Q: What does mBEEF give for LaTi₃O₇ in P2₁/m, #11 (remark: doubtful: the average over energy may be far from the value at the Fermi level itself, and can even change the other way)?
A: The electronic density of states near the Fermi level (within about 0.4 eV) is 0.267 states/eV per atom.

Q: What does r2SCAN+SOC give for BaSr8Ca4 in I4/m?
A: The electronic density of states near the Fermi level (within about 0.4 eV) is 1.225 states/eV per atom.

Task: estimate the HSE06+D3(BJ) result for NbMo₃S₂Se₆ in Cm, #8.
Answer: electronic density of states near the Fermi level (within about 0.4 eV) 0.200 states/eV per atom

Task: estimate the TASK result for a neutral Ni-on-Sc antisite in Sc2NiAl8 in P4/mmm (44-atom cell).
Answer: electronic density of states near the Fermi level (within about 0.4 eV) 0.275 states/eV per atom

Q: What does DFT-r2SCAN give for FeB in I4₁/amd, #141?
A: The electronic density of states near the Fermi level (within about 0.4 eV) is 0.491 states/eV per atom, the spin polarization near the Fermi level is -28.86 % and the max. atomic spin moment ms is 2.223 μB.
Experiment gives FeB (Pnma) an ordered moment of 1.1 μB (for Fe, 4 K, magnetisation).

Q: What does DFT-PBEsol give for arsenic at the germanium position (As_Ge) (5-fold site) in Ca₂Ir₄InGe₃ in C222, #21 (1 in 9)?
A: The electronic density of states near the Fermi level (within about 0.4 eV) is 0.395 states/eV per atom.

Q: What does HSE12s give for tin at the bismuth position (Sn_Bi) in Hf₆VBi₂ in P31m, #157 (1 in 6)?
A: The electronic density of states near the Fermi level (within about 0.4 eV) is 0.621 states/eV per atom.

Q: What does DFT-PBEsol give for Pd substituting for Nb in δ′-NbN in P63/mmc (1 in 18)?
A: The electronic density of states near the Fermi level (within about 0.4 eV) is 0.247 states/eV per atom.

Task: estimate the DFT-HSE06 result for CuNiZn₂Si in P2/m, #10 (remark: doubtful).
Answer: electronic density of states near the Fermi level (within about 0.4 eV) 0.195 states/eV per atom

Task: estimate the DFT-HSE06 result for VRu₃ in Cmcm, #63.
Answer: electronic density of states near the Fermi level (within about 0.4 eV) 0.930 states/eV per atom

Q: What does DFT (LDA) give for a neutral Y-on-Al antisite (site 2 of 2) in Y5ScAl4 in P4/mmm (40-atom cell)?
A: The electronic density of states near the Fermi level (within about 0.4 eV) is 0.815 states/eV per atom.

Task: estimate the vdW-DF2 result for WSTe in F4̄3m, #216.
Answer: electronic density of states near the Fermi level (within about 0.4 eV) 0.676 states/eV per atom

Task: estimate the DFT-HSE06 result for Hf substituting for Ti (site 1 of 2) in Ti4SnC2Se in P-6m2 (1 in 16).
Answer: electronic density of states near the Fermi level (within about 0.4 eV) 0.337 states/eV per atom

Task: estimate the r2SCAN+SOC result for AgCu₃ in R3̄m, #166.
Answer: electronic density of states near the Fermi level (within about 0.4 eV) 0.280 states/eV per atom

Q: What does DFT (LDA) give for TiCr₂ in Fd3̄m, #227?
A: The electronic density of states near the Fermi level (within about 0.4 eV) is 0.684 states/eV per atom.

Task: estimate the r2SCAN+rVV10 result for MnNi₁₄As in P4/mmm, #123.
Answer: electronic density of states near the Fermi level (within about 0.4 eV) 1.000 states/eV per atom, spin polarization near the Fermi level -64.42 % and max. atomic spin moment ms 3.630 μB

Q: What does DFT-r2SCAN give for rhenium at the manganese position (Re_Mn) in LaMn₂GeSi in I4mm, #107 (1 in 10)?
A: The electronic density of states near the Fermi level (within about 0.4 eV) is 0.555 states/eV per atom, the spin polarization near the Fermi level is -27.98 %, the total spin magnetic moment of the cell is 33.98 μB and the max. atomic spin moment ms is 3.879 μB.

Task: estimate the r2SCAN+rVV10 result for zinc at the aluminum position (Zn_Al) in ScV₂AlO₆ in R3, #146 (1 in 4) (remark: doubtful: the run may have ended in a false, metastable or unconverged electronic or spin state).
Answer: electronic density of states near the Fermi level (within about 0.4 eV) 0.310 states/eV per atom and max. atomic spin moment ms 1.665 μB

Q: What does mBEEF give for La4Ag3Zn in P4/mmm?
A: The electronic density of states near the Fermi level (within about 0.4 eV) is 0.887 states/eV per atom.

Task: estimate the DFT-r2SCAN result for a neutral vacant zinc site (Vac_Zn) (site 1 of 3) in Ca₂Zn₄GeSi₃ in P4̄m2, #115 (30-atom cell).
Answer: electronic density of states near the Fermi level (within about 0.4 eV) 0.232 states/eV per atom

Task: estimate the DFT-HSE06 result for a neutral He interstitial in Y3NiZn2Al3 in P-62m (27-atom cell).
Answer: electronic density of states near the Fermi level (within about 0.4 eV) 0.432 states/eV per atom

Q: What does DFT-PBEsol give for titanium at the scandium position (Ti_Sc) in La₃ScZn₄ in P4/mmm, #123 (1 in 4)?
A: The electronic density of states near the Fermi level (within about 0.4 eV) is 0.990 states/eV per atom.

Q: What does DFT-r2SCAN give for a neutral Si-on-Ge antisite in CaAg2GeSi in I4mm (25-atom cell)?
A: The electronic density of states near the Fermi level (within about 0.4 eV) is 0.297 states/eV per atom.

Task: estimate the TASK result for Ta₅VCN₅ in P3m1, #156.
Answer: electronic density of states near the Fermi level (within about 0.4 eV) 0.267 states/eV per atom